Relaxed structures from a DFT study of Pt on W's site in WSe2 (P63/mmc)

They can include metastable forms and reference structures, such as a clean host or a free molecule. Learned potentials proposed many of the starting structures, and made any amorphous part.

A periodic cell (PtSe36W17, charge -3, net moment 1 μB), relaxed in DD-RSH-CAM with forces of up to 0.15 eV/Å left:
54
Lattice="9.9001 0 0 4.95 8.5737 0 0 0 13.1509" pbc="T T T"
Se 1.865 0.892 1.547
Se 4.974 0.902 1.493
Se 8.057 0.929 1.557
Se 6.604 3.875 1.642
Se 8.319 6.6 1.611
Se 11.499 6.63 1.577
Se 4.957 6.679 1.623
Se 3.253 3.839 1.672
Se 9.904 3.649 1.893
Pt 9.902 1.201 3.09
W 6.722 7.585 3.241
W 13.084 7.581 3.243
W 3.486 1.883 3.256
W 6.419 1.949 3.257
W 4.935 4.786 3.286
W 9.92 7.631 3.288
W 8.223 4.815 3.364
W 11.528 4.883 3.353
Se 1.716 1.008 4.812
Se 8.201 1.04 4.802
Se 3.285 3.811 4.923
Se 4.957 6.728 4.891
Se 4.974 0.923 5.039
Se 6.561 3.846 4.958
Se 8.262 6.718 4.981
Se 11.552 6.741 5.009
Se 9.889 3.954 5.083
Se 3.299 1.92 8.186
Se 6.603 1.916 8.187
Se 9.903 1.918 8.187
Se 4.95 4.778 8.18
Se 8.246 4.775 8.175
Se 11.548 4.773 8.176
Se 6.595 7.628 8.186
Se 9.901 7.633 8.187
Se 13.201 7.636 8.181
W 1.658 0.963 9.846
W 4.954 0.971 9.844
W 8.257 0.968 9.848
W 3.304 3.832 9.845
W 6.602 3.828 9.847
W 9.902 3.836 9.84
W 4.949 6.685 9.847
W 8.249 6.678 9.843
W 11.559 6.679 9.842
Se 3.303 1.921 11.502
Se 6.599 1.918 11.505
Se 9.905 1.922 11.503
Se 4.949 4.778 11.51
Se 8.249 4.773 11.508
Se 11.545 4.773 11.507
Se 6.6 7.627 11.506
Se 9.903 7.63 11.499
Se 13.195 7.633 11.507

A periodic cell (PtSe36W17, net moment 2 μB), relaxed in DD-RSH-CAM:
54
Lattice="9.9001 0 0 4.95 8.5737 0 0 0 13.1509" pbc="T T T"
Se 1.848 0.874 1.529
Se 8.074 0.912 1.528
Se 4.959 0.905 1.571
Se 8.31 6.609 1.614
Se 11.508 6.605 1.628
Se 4.958 6.679 1.621
Se 3.266 3.846 1.677
Se 6.617 3.864 1.666
Se 9.883 3.671 1.869
Pt 9.909 1.315 3.049
W 6.697 7.604 3.245
W 13.127 7.62 3.247
W 3.401 1.906 3.264
W 6.493 1.933 3.26
W 4.943 4.792 3.297
W 9.907 7.604 3.303
W 8.227 4.833 3.389
W 11.539 4.822 3.393
Se 1.687 0.998 4.836
Se 8.241 1.044 4.82
Se 4.957 6.739 4.901
Se 4.96 0.93 4.979
Se 3.315 3.816 4.961
Se 6.572 3.826 4.968
Se 8.251 6.738 5.006
Se 11.573 6.739 4.993
Se 9.887 4.012 5.117
Se 3.297 1.915 8.204
Se 6.601 1.916 8.204
Se 9.899 1.914 8.203
Se 4.948 4.777 8.202
Se 8.246 4.773 8.202
Se 11.549 4.773 8.199
Se 6.597 7.634 8.205
Se 9.9 7.631 8.205
Se 13.201 7.635 8.204
W 1.653 0.969 9.861
W 4.954 0.968 9.857
W 8.256 0.969 9.861
W 3.304 3.828 9.857
W 6.603 3.828 9.858
W 9.904 3.826 9.854
W 4.954 6.684 9.859
W 8.254 6.681 9.856
W 11.556 6.681 9.857
Se 3.302 1.919 11.51
Se 6.597 1.918 11.51
Se 9.9 1.918 11.516
Se 4.947 4.774 11.514
Se 8.252 4.77 11.513
Se 11.546 4.771 11.512
Se 6.601 7.627 11.511
Se 9.9 7.628 11.508
Se 13.197 7.629 11.513

A periodic cell (PtSe36W17, charge -2, net moment 2 μB), relaxed in DD-RSH-CAM:
54
Lattice="9.9001 0 0 4.95 8.5737 0 0 0 13.1509" pbc="T T T"
Se 4.977 0.889 1.446
Se 1.863 0.887 1.552
Se 8.067 0.934 1.558
Se 8.318 6.622 1.603
Se 11.508 6.649 1.583
Se 4.952 6.662 1.622
Se 3.226 3.814 1.692
Se 6.626 3.854 1.666
Se 9.894 3.688 1.872
Pt 9.909 1.248 3.087
W 3.522 1.82 3.25
W 6.386 1.896 3.249
W 6.704 7.584 3.238
W 13.11 7.598 3.24
W 4.933 4.764 3.281
W 9.919 7.661 3.285
W 8.239 4.857 3.368
W 11.505 4.902 3.354
Se 1.725 0.999 4.81
Se 8.199 1.042 4.8
Se 3.262 3.786 4.902
Se 6.578 3.823 4.937
Se 4.954 6.709 4.882
Se 8.26 6.747 4.986
Se 11.56 6.761 5
Se 4.976 0.917 5.077
Se 9.882 3.988 5.091
Se 3.298 1.917 8.191
Se 6.602 1.918 8.193
Se 9.9 1.916 8.189
Se 4.947 4.776 8.187
Se 8.248 4.773 8.182
Se 11.549 4.773 8.183
Se 6.596 7.632 8.191
Se 9.9 7.631 8.192
Se 13.202 7.635 8.19
W 1.655 0.969 9.849
W 4.954 0.969 9.847
W 3.303 3.828 9.848
W 6.603 3.832 9.848
W 9.904 3.829 9.842
W 4.952 6.683 9.849
W 8.253 6.678 9.845
W 11.557 6.68 9.845
W 8.258 0.969 9.85
Se 3.301 1.918 11.503
Se 6.599 1.919 11.502
Se 9.901 1.92 11.506
Se 4.947 4.775 11.508
Se 8.252 4.771 11.506
Se 11.545 4.771 11.505
Se 6.6 7.628 11.503
Se 9.9 7.627 11.498
Se 13.198 7.63 11.504

A periodic cell (PtSe36W17, charge -2), relaxed in DD-RSH-CAM with forces of up to 0.11 eV/Å left:
54
Lattice="9.9001 0 0 4.95 8.5737 0 0 0 13.1509" pbc="T T T"
Se 1.863 0.895 1.54
Se 4.962 0.9 1.525
Se 8.056 0.925 1.552
Se 6.595 3.879 1.634
Se 8.312 6.592 1.612
Se 11.505 6.6 1.604
Se 4.962 6.693 1.617
Se 3.278 3.857 1.652
Se 9.886 3.619 1.881
Pt 9.904 1.233 3.072
W 6.724 7.612 3.237
W 13.096 7.603 3.24
W 3.46 1.935 3.255
W 6.433 1.968 3.254
W 4.941 4.799 3.283
W 9.914 7.603 3.286
W 8.197 4.8 3.365
W 11.557 4.818 3.358
Se 1.714 1.015 4.812
Se 8.207 1.045 4.794
Se 3.316 3.83 4.943
Se 4.96 6.744 4.888
Se 4.965 0.918 5.001
Se 6.548 3.847 4.966
Se 8.259 6.712 4.976
Se 11.557 6.712 4.982
Se 9.878 3.94 5.079
Se 3.299 1.918 8.194
Se 6.602 1.919 8.194
Se 9.9 1.916 8.188
Se 4.948 4.78 8.188
Se 8.249 4.773 8.183
Se 11.548 4.772 8.181
Se 6.597 7.633 8.193
Se 9.901 7.632 8.192
Se 13.2 7.635 8.192
W 4.955 0.969 9.849
W 3.301 3.831 9.847
W 6.603 3.83 9.848
W 9.904 3.827 9.842
W 4.954 6.684 9.85
W 8.253 6.678 9.845
W 11.555 6.677 9.846
W 1.654 0.969 9.85
W 8.256 0.97 9.851
Se 3.302 1.921 11.502
Se 6.6 1.92 11.504
Se 9.901 1.919 11.508
Se 4.947 4.776 11.507
Se 8.252 4.77 11.506
Se 11.544 4.771 11.506
Se 6.603 7.63 11.504
Se 9.9 7.626 11.499
Se 13.197 7.631 11.505

A periodic cell (PtSe36W17, charge -1, net moment 1 μB), relaxed in HSE06 with forces of up to 0.14 eV/Å left:
54
Lattice="9.9001 0 0 4.95 8.5737 0 0 0 13.1509" pbc="T T T"
Se 1.77 0.807 1.548
Se 9.845 4.02 1.532
Se 8.279 6.705 1.543
Se 5.035 0.95 1.633
Se 3.285 3.805 1.635
Se 11.586 6.762 1.634
Se 6.585 3.764 1.68
Se 4.899 6.649 1.667
Se 8.42 1.038 1.92
Pt 10.454 2.242 3.068
W 3.336 1.817 3.246
W 11.489 4.852 3.242
W 4.923 4.744 3.302
W 8.155 4.904 3.265
W 6.63 7.46 3.268
W 9.88 7.625 3.294
W 6.547 1.888 3.386
W 13.178 7.558 3.386
Se 1.578 0.885 4.803
Se 9.816 3.821 4.817
Se 3.233 3.777 4.885
Se 4.894 0.933 4.984
Se 6.588 3.821 4.955
Se 4.949 6.619 4.972
Se 11.498 6.641 4.981
Se 8.26 6.692 5.004
Se 8.109 0.853 5.111
Se 3.282 1.897 8.205
Se 6.588 1.898 8.199
Se 9.887 1.899 8.204
Se 4.933 4.752 8.205
Se 8.237 4.753 8.207
Se 11.535 4.753 8.205
Se 6.584 7.616 8.208
Se 9.889 7.616 8.207
Se 13.187 7.614 8.199
W 1.644 0.953 9.861
W 4.948 0.955 9.855
W 8.246 0.951 9.853
W 3.295 3.807 9.858
W 6.593 3.806 9.857
W 9.897 3.808 9.861
W 4.942 6.665 9.856
W 8.246 6.667 9.855
W 11.551 6.667 9.855
Se 3.288 1.897 11.511
Se 6.59 1.894 11.51
Se 9.883 1.896 11.514
Se 4.934 4.753 11.51
Se 8.232 4.755 11.505
Se 11.538 4.758 11.51
Se 6.582 7.61 11.505
Se 9.89 7.615 11.503
Se 13.187 7.617 11.509

A periodic cell (PtSe36W17, charge -4), relaxed in DD-RSH-CAM:
54
Lattice="9.9001 0 0 4.95 8.5737 0 0 0 13.1509" pbc="T T T"
Se 11.548 6.723 1.522
Se 8.181 0.8 1.588
Se 4.933 0.913 1.555
Se 6.633 3.801 1.642
Se 9.961 4.021 1.558
Se 8.246 6.766 1.628
Se 3.298 3.737 1.703
Se 5.03 6.618 1.654
Se 1.556 1.025 1.887
Pt 9.3 2.27 3.126
W 6.513 1.802 3.261
W 4.979 4.724 3.3
W 8.3 4.885 3.255
W 11.612 4.941 3.27
W 13.195 7.437 3.277
W 9.949 7.652 3.3
W 3.446 1.769 3.354
W 6.632 7.56 3.375
Se 8.326 0.864 4.827
Se 9.99 3.855 4.848
Se 3.285 3.772 4.909
Se 6.673 3.781 4.899
Se 4.983 6.591 4.983
Se 8.314 6.665 4.99
Se 11.565 6.712 5.044
Se 1.775 0.866 5.079
Se 5.037 0.907 5.055
Se 3.311 1.889 8.202
Se 6.649 1.908 8.239
Se 4.955 4.749 8.202
Se 11.576 4.747 8.194
Se 8.257 4.792 8.206
Se 6.593 7.623 8.206
Se 9.919 7.624 8.221
Se 13.209 7.551 8.157
Se 9.875 1.923 8.251
W 8.271 0.798 9.87
W 1.665 0.951 9.863
W 4.967 0.961 9.868
W 3.317 3.797 9.87
W 6.62 3.869 9.869
W 9.923 3.897 9.876
W 11.59 6.641 9.868
W 4.935 6.651 9.869
W 8.255 6.684 9.867
Se 3.306 1.887 11.533
Se 6.646 1.907 11.501
Se 9.88 1.919 11.491
Se 4.955 4.752 11.536
Se 8.25 4.798 11.534
Se 11.582 4.751 11.546
Se 6.593 7.63 11.527
Se 9.918 7.623 11.514
Se 13.21 7.549 11.577

A periodic cell (PtSe36W17, charge -1, net moment 1 μB), relaxed in DD-RSH-CAM with forces of up to 0.14 eV/Å left:
54
Lattice="9.9001 0 0 4.95 8.5737 0 0 0 13.1509" pbc="T T T"
Se 1.769 0.809 1.547
Se 9.845 4.019 1.531
Se 8.28 6.705 1.54
Se 5.033 0.951 1.63
Se 3.286 3.805 1.632
Se 11.585 6.76 1.631
Se 6.586 3.765 1.677
Se 4.9 6.65 1.664
Se 8.411 1.033 1.907
Pt 10.447 2.238 3.072
W 3.336 1.82 3.247
W 11.491 4.85 3.243
W 4.924 4.744 3.301
W 8.155 4.904 3.265
W 6.631 7.461 3.268
W 9.881 7.625 3.293
W 6.547 1.888 3.383
W 13.176 7.558 3.385
Se 1.58 0.885 4.809
Se 9.816 3.824 4.823
Se 3.235 3.778 4.889
Se 4.896 0.934 4.987
Se 6.59 3.821 4.957
Se 4.95 6.62 4.974
Se 11.499 6.641 4.983
Se 8.261 6.692 5.008
Se 8.111 0.853 5.113
Se 3.282 1.897 8.202
Se 6.588 1.897 8.196
Se 9.887 1.899 8.202
Se 4.932 4.752 8.202
Se 8.237 4.752 8.205
Se 11.535 4.753 8.202
Se 6.583 7.616 8.205
Se 9.889 7.616 8.205
Se 13.187 7.615 8.195
W 1.644 0.953 9.861
W 4.948 0.955 9.855
W 8.246 0.951 9.853
W 3.295 3.807 9.858
W 6.593 3.806 9.857
W 9.897 3.808 9.861
W 4.941 6.665 9.855
W 8.246 6.667 9.855
W 11.551 6.667 9.855
Se 3.288 1.897 11.514
Se 6.59 1.894 11.512
Se 9.882 1.896 11.517
Se 4.934 4.753 11.513
Se 8.231 4.755 11.507
Se 11.538 4.758 11.513
Se 6.582 7.61 11.508
Se 9.89 7.615 11.505
Se 13.187 7.617 11.512

A periodic cell (PtSe36W17, charge -1, atomic moments summing to 0.9 μB), relaxed in r2SCAN+rVV10 with forces of up to 0.12 eV/Å left:
54
Lattice="9.9001 0 0 4.95 8.5737 0 0 0 13.1509" pbc="T T T"
Se 1.769 0.806 1.532
Se 9.843 4.021 1.513
Se 8.28 6.704 1.526
Se 5.033 0.951 1.618
Se 3.286 3.804 1.624
Se 11.586 6.762 1.622
Se 6.588 3.766 1.665
Se 4.903 6.649 1.655
Se 8.424 1.043 1.91
Pt 10.452 2.242 3.066
W 3.338 1.817 3.246
W 11.488 4.852 3.241
W 4.925 4.743 3.301
W 8.146 4.91 3.267
W 6.637 7.45 3.27
W 9.88 7.626 3.295
W 6.543 1.886 3.385
W 13.177 7.562 3.385
Se 1.576 0.882 4.821
Se 9.812 3.825 4.835
Se 3.233 3.777 4.898
Se 4.893 0.934 5
Se 6.59 3.821 4.967
Se 4.949 6.62 4.983
Se 11.499 6.64 4.993
Se 8.263 6.692 5.025
Se 8.115 0.857 5.123
Se 3.282 1.897 8.192
Se 6.588 1.897 8.189
Se 9.888 1.899 8.193
Se 4.933 4.751 8.193
Se 8.237 4.752 8.195
Se 11.535 4.753 8.193
Se 6.583 7.616 8.196
Se 9.889 7.617 8.196
Se 13.188 7.614 8.188
W 1.643 0.953 9.861
W 4.946 0.955 9.855
W 8.245 0.95 9.853
W 3.294 3.806 9.857
W 6.591 3.805 9.857
W 9.896 3.807 9.861
W 4.94 6.663 9.855
W 8.244 6.667 9.854
W 11.55 6.666 9.855
Se 3.288 1.897 11.523
Se 6.591 1.894 11.522
Se 9.883 1.896 11.527
Se 4.934 4.753 11.522
Se 8.231 4.755 11.515
Se 11.539 4.758 11.521
Se 6.582 7.61 11.516
Se 9.891 7.615 11.514
Se 13.187 7.617 11.521

A periodic cell (PtSe36W17, charge +1, atomic moments summing to 0.7 μB), relaxed in r2SCAN+rVV10 with forces of up to 0.17 eV/Å left:
54
Lattice="9.9001 0 0 4.95 8.5737 0 0 0 13.1509" pbc="T T T"
Se 8.297 6.699 1.503
Se 1.785 0.822 1.573
Se 5.019 0.95 1.617
Se 3.298 3.813 1.642
Se 6.592 3.789 1.646
Se 9.845 3.987 1.586
Se 4.931 6.675 1.633
Se 11.567 6.723 1.611
Se 8.399 1.036 1.886
Pt 10.383 2.175 3.149
W 3.356 1.845 3.27
W 4.959 4.774 3.3
W 11.524 4.843 3.27
W 8.125 4.941 3.28
W 6.691 7.434 3.278
W 9.886 7.616 3.294
W 13.187 7.555 3.34
W 6.535 1.922 3.364
Se 1.661 0.859 4.874
Se 3.265 3.795 4.921
Se 9.822 3.861 4.868
Se 4.913 0.932 4.999
Se 8.169 0.923 5.025
Se 6.59 3.831 4.98
Se 4.954 6.665 4.974
Se 11.523 6.66 4.995
Se 8.285 6.69 5.064
Se 3.281 1.917 8.194
Se 6.588 1.916 8.193
Se 9.888 1.919 8.196
Se 4.931 4.773 8.194
Se 8.235 4.773 8.197
Se 11.533 4.774 8.194
Se 6.583 7.636 8.198
Se 9.888 7.636 8.199
Se 13.186 7.636 8.194
W 1.637 0.971 9.86
W 4.94 0.973 9.854
W 8.24 0.97 9.855
W 3.285 3.825 9.855
W 6.586 3.825 9.854
W 9.889 3.826 9.858
W 4.936 6.684 9.855
W 8.238 6.684 9.854
W 11.542 6.685 9.856
Se 3.288 1.918 11.518
Se 6.588 1.916 11.517
Se 9.884 1.917 11.522
Se 4.932 4.773 11.516
Se 8.231 4.774 11.512
Se 11.537 4.776 11.518
Se 6.583 7.63 11.513
Se 9.889 7.635 11.511
Se 13.186 7.637 11.519
